Computed values

A neutral Fe vacancy (site 1 of 2) in 6H-BaFeO3 (space group P63/mmc) (30-atom cell) was studied in DFT (PBEsol), where its density of states within about 0.4 eV of the Fermi level equals 0.372 states/eV per atom, its spin polarisation near the Fermi level equals 29.23 %, its net spin moment of the cell equals 13.7 μB and its largest spin moment on one atom equals 2.031 μB.
CrP (space group C2/c) was studied in DFT (PBEsol), where its volume equals 11.5 Å³/atom. When CrP (Pnma) is measured, the volume is 12.47 Å³/atom (diffraction).
Ca3Mg2Ga (space group C2/m) was studied in DFT (PBEsol), where its density of states within about 0.4 eV of the Fermi level equals 0.706 states/eV per atom.
Within DFT (r2SCAN), a substitutional yttrium impurity at the lanthanum site in LaScZn2 (space group P4/mmm) (1 out of 8) is found to have a substitution energy of -0.07 eV.
A substitutional tungsten impurity at the gallium site in chalcopyrite AgGaS2 (1 out of 10) was studied in DFT (r2SCAN), where its net spin moment of the cell equals 1 μB and its largest spin moment on one atom equals 0.538 μB.
Within DD-RSH-CAM, a substitutional zinc impurity at the manganese site in Rb2NaMnF6 (space group I4/mmm) (1 out of 4) is found to have a net spin moment of the cell of 11 μB and a largest spin moment on one atom of 3.565 μB.
Pd4Cu3Al2 (space group P-3m1) was studied in PET-OMat-S (machine-learned potential), where its elastic constant C44 equals 41.77 GPa, its Poisson's ratio (Hill average) equals 0.371, its longitudinal speed of sound in a polycrystal equals 4.830 km/s, its transverse speed of sound in a polycrystal equals 2.190 km/s and its elastic Debye temperature equals 306.8 K.
Within DFT (r2SCAN), UVC2 (space group Pnma) is found to have a density of states within about 0.4 eV of the Fermi level of 0.937 states/eV per atom.
Within DFT (PBEsol), a neutral vacancy on the manganese sublattice in MnSe2O5 (space group C2/c) (32 atoms per supercell) is found to have a net spin moment of the cell of 13 μB and a largest spin moment on one atom of 4.100 μB.
Within hybrid DFT (HSE06), the (100) HfTi2O surface (space group Cmmm) (thickness t = 6.9 Å) is found to have a density of states within about 0.2 eV of the Fermi level of 0.517 states/eV per atom.
SrLaAuSTe2 (space group Cmcm) was studied in hybrid DFT (HSE06), where its formation energy equals -1.54 eV/atom.
Within hybrid DFT (HSE06), a substitutional aluminum impurity at the zinc site in ZnAs2 (space group P4_32_12) (1 out of 16) is found to have a computed widest gap near the Fermi level of 1.478 eV and a computed gap between filled and empty levels of 0.000 eV. In experiments on undoped ZnAs2 (monoclinic, P21/c), the band gap is 1.05 eV (exciton optical spectroscopy).
Within PET-OMat-S (machine-learned potential), AuSn2Sb (space group R-3m) is found to have a bulk modulus of 56 GPa.
Mg3ZnO4 (space group Imm2) was studied in hybrid DFT (HSE06), where its computed widest gap near the Fermi level equals 4.220 eV and its computed gap between filled and empty levels equals 4.220 eV.
Within DFT (LDA), a substitutional gold impurity at the ruthenium site in RuIrCo (space group I4mm) (1 out of 9) is found to have a density of states within about 0.4 eV of the Fermi level of 1.353 states/eV per atom, a spin polarisation near the Fermi level of -1.88 %, a net spin moment of the cell of 7.394 μB and a largest spin moment on one atom of 0.827 μB.
TaW2Mo5 (space group I4/mmm) was studied in hybrid DFT (HSE06), where its density of states within about 0.4 eV of the Fermi level equals 0.373 states/eV per atom.
P substituting for As in Sb4AsTe7 (space group P-3m1) (1 in 4) was studied in r²SCAN+D3(BJ), where its density of states within about 0.4 eV of the Fermi level equals 0.363 states/eV per atom.
Within hybrid DFT (HSE06), the (110) Hg2STe surface (space group I-42d) (thickness t = 6.6 Å) is found to have a computed band gap of 1.52 eV.
Ba4SrCa3Te8 (space group R-3m) was studied in DFT (PBEsol), where its volume equals 37.0 Å³/atom.
Within hybrid DFT (HSE06), Mg5PbGe6O18 (space group P1) (close pair) (remark: doubtful: the reference from which the result counts may be unsound) is found to have an interaction energy of the pair (negative for attraction) of -1.304 eV.
Within DFT (r2SCAN), a neutral vacancy on the lanthanum sublattice in La2ScFeO6 (space group P-1) (30 atoms per supercell) (remark: not the ground state; doubtful) is found to have a net spin moment of the cell of 12 μB.
A substitutional sulfur impurity at the nitrogen site (next to 5 Hf and 1 Ti) in Hf2TiN2 (space group C2/m) (1 out of 12) was studied in rev-vdW-DF2, where its density of states within about 0.4 eV of the Fermi level equals 0.437 states/eV per atom.
Within DFT (PBEsol), the (110) polar orthorhombic HfO2 surface (space group Pca2_1) (thickness t = 10.9 Å) is found to have an electron affinity of 1.81 eV. As measured, HfO2 (phase not stated) has an electron affinity of 2.5 eV.
Within PET-OMAD-S+D3(BJ) (machine-learned potential), WMoS2Te2 (space group P2/m) is found to have a volume of 19.5 Å³/atom.
Within DFT (PBEsol), a neutral vacancy on the germanium sublattice (4-fold site) in Sr2Zn4AlGe3 (space group P-4m2) (pure-element reservoirs, 30-atom supercell) is found to have a formation energy of 1.39 eV.
A freestanding sheet of Cr2Te2BrI (space group Pmm2) (2 monolayers) was studied in rVV10, where its cleavage energy equals 0.37 J/m2.
the (100) V5Al3 surface (space group I4/mmm) (thickness t = 9.1 Å) was studied in HISS, where its work function equals 4.36 eV.
Nb2WVS8 (space group Pmm2) was studied in r²SCAN+D3(BJ), where its volume equals 18.7 Å³/atom.
Within TM, a substitutional gold impurity at the palladium site in PtPd2In (space group P4/mmm) (with 12.5% gold) is found to have a density of states within about 0.4 eV of the Fermi level of 0.681 states/eV per atom.
Within HISS, a freestanding sheet of InSbTe3 (space group Pnma) (2 monolayers) is found to have a computed band gap of 1.16 eV.
Within BEEF-vdW, Mn4Co8GaSi3 (space group R-3m) is found to have a density of states within about 0.4 eV of the Fermi level of 0.375 states/eV per atom, a spin polarisation near the Fermi level of 80.82 % and a largest spin moment on one atom of 2.908 μB.
Within DFT (PBEsol), a neutral scandium-on-zinc antisite defect (site 1 of 3) in Sc4IrZn3 (space group P4/mmm) (32 atoms per supercell) is found to have a density of states within about 0.4 eV of the Fermi level of 0.858 states/eV per atom.